Computed values

Task: estimate the MACE-MPA-0 (machine-learned potential) result for GaLa2O6Sc (No. 123).
Answer: lowest zone-center optical phonon frequency (negative if imaginary) -218.7 cm-1

Task: estimate the GFN1-xTB (tight binding) result for AlAs2Ga (No. 156) (ε_biax = +2% in the (0001) plane, all other strains zero).
Answer: lowest zone-center optical phonon frequency (negative if imaginary) 47.52 cm-1

Q: What does GFN1-xTB (tight binding) give for Al2AsP (No. 115)?
A: The lowest zone-center optical phonon frequency (negative if imaginary) is 85.90 cm-1.

Q: What does PBEsol give for ThBi2 (P4/nmm)?
A: The lowest zone-center optical phonon frequency (negative if imaginary) is 40.31 cm-1.

Q: What does SevenNet-0 (machine-learned potential) give for Ba2LiO4Sb (No. 123)?
A: The lowest zone-center optical phonon frequency (negative if imaginary) is -74.80 cm-1.

Task: estimate the GFN1-xTB (tight binding) result for wurtzite gallium monophosphide (No. 186).
Answer: lowest zone-center optical phonon frequency (negative if imaginary) 71.84 cm-1

Q: What does PBEsol give for Al5GaN6 (No. 157) (under uniaxial strain of -4.5% in the [0001] direction)?
A: The lowest zone-center optical phonon frequency (negative if imaginary) is 210.2 cm-1, the direction-averaged optical dielectric constant is 4.705, the orientationally averaged refractive index in the long-wavelength limit is 2.169 and the extraordinary minus ordinary refractive index is 0.039.

Task: estimate the r²SCAN result for CNNb2 (No. 166) (under uniaxial strain of +1.6% in the [0001] direction).
Answer: lowest zone-center optical phonon frequency (negative if imaginary) 159.2 cm-1

Q: What does RPBE give for GaAs (gallium monoarsenide) (under uniaxial strain of +2% in the [110] direction)?
A: The lowest zone-center optical phonon frequency (negative if imaginary) is 241.2 cm-1.

Q: What does PBEsol give for HfNF (F-43m) (-1.2% uniaxial strain along [111])?
A: The lowest zone-center optical phonon frequency (negative if imaginary) is 248.6 cm-1 and the direction-averaged optical dielectric constant is 6.136.

Task: estimate the SevenNet-0 (machine-learned potential) result for HfN2Nb (No. 187) (with the lattice vectors of HfMoN2).
Answer: lowest zone-center optical phonon frequency (negative if imaginary) 145.8 cm-1

In experiments on TiO2 (rutile, P42/mnm) at ambient pressure, the electronic permittivity is 7 (single crystal, direction not clearly stated) and the refractive index is 2.6 (single crystal, at 1000 nm).
Q: What does PBE give for rutile titanium(IV) oxide (P = 4.5 GPa)?
A: The lowest zone-center optical phonon frequency (negative if imaginary) is 60.80 cm-1, the direction-averaged optical dielectric constant is 7.906 and the orientationally averaged refractive index in the long-wavelength limit is 2.812.

Task: estimate the PBEsol result for L10 titanium monoaluminide (+1.2% (100) biaxial strain).
Answer: lowest zone-center optical phonon frequency (negative if imaginary) 260.9 cm-1

Task: estimate the PBE result for Ge5Si3 (No. 215).
Answer: lowest zone-center optical phonon frequency (negative if imaginary) 85.97 cm-1

Task: estimate the rigid-ion Morse (force field) result for O6Sr2TiZr (No. 38) (remark: doubtful).
Answer: lowest zone-center optical phonon frequency (negative if imaginary) 93.24 cm-1

Q: What does PET-OMat-S (machine-learned potential) give for VN (vanadium(III) nitride) (No. 194) (-2% (0001) biaxial strain)?
A: The lowest zone-center optical phonon frequency (negative if imaginary) is 244.5 cm-1.

Q: What does PET-MAD-S 1.6 (machine-learned potential) give for Mg2Pb3S4Se (No. 44)?
A: The lowest zone-center optical phonon frequency (negative if imaginary) is -96.27 cm-1.

Task: estimate the r²SCAN result for C2HfSi (No. 156).
Answer: lowest zone-center optical phonon frequency (negative if imaginary) 37.94 cm-1

Q: What does PET-OMat-S (machine-learned potential) give for CrN2Ta (No. 25)?
A: The lowest zone-center optical phonon frequency (negative if imaginary) is 204.1 cm-1.

When unstrained BBe2F2O3Rb (R32) is measured, the size of the birefringence is 0.073 (at 694.3 nm).
Q: What does PBEsol give for BBe2F2O3Rb (No. 155) (with the lattice vectors of KBe2BO3F2)?
A: The lowest zone-center optical phonon frequency (negative if imaginary) is 76.56 cm-1, the direction-averaged optical dielectric constant is 2.318, the orientationally averaged refractive index in the long-wavelength limit is 1.522 and the extraordinary minus ordinary refractive index is -0.081.

Q: What does PBEsol give for STeZn2 (No. 160) (under uniaxial strain of +1.5% in the [0001] direction)?
A: The lowest zone-center optical phonon frequency (negative if imaginary) is 44.10 cm-1.

Q: What does MACE-MPA-0 (machine-learned potential) give for LaMg2NbO6 (No. 12)?
A: The lowest zone-center optical phonon frequency (negative if imaginary) is -136.0 cm-1.

Experimentally, CdI2 (phase not stated) has an electronic permittivity of 4.3 (along c, infrared reflectivity), a refractive index of 2.7 (at 600 nm) and a size of the birefringence of 0.2 (single crystal, at 650 nm, approximate, uniaxial negative).
Q: What does PBE+D3(BJ) give for CdI2 (cadmium diiodide) (No. 166)?
A: The lowest zone-center optical phonon frequency (negative if imaginary) is 52.36 cm-1, the direction-averaged optical dielectric constant is 5.311, the orientationally averaged refractive index in the long-wavelength limit is 2.304 and the extraordinary minus ordinary refractive index is -0.185.

When unstrained NaSbO3 (R-3) is measured, the refractive index is 1.75 (powder, commercial grade, about 95% pure) and the size of the birefringence is 0.21 (at 589 nm, optically negative, rotary compensator).
Q: What does PBE give for ilmenite sodium metaantimonate (No. 148) (+1.2% (0001) biaxial strain)?
A: The lowest zone-center optical phonon frequency (negative if imaginary) is 144.0 cm-1, the direction-averaged optical dielectric constant is 3.364, the orientationally averaged refractive index in the long-wavelength limit is 1.834 and the extraordinary minus ordinary refractive index is -0.257.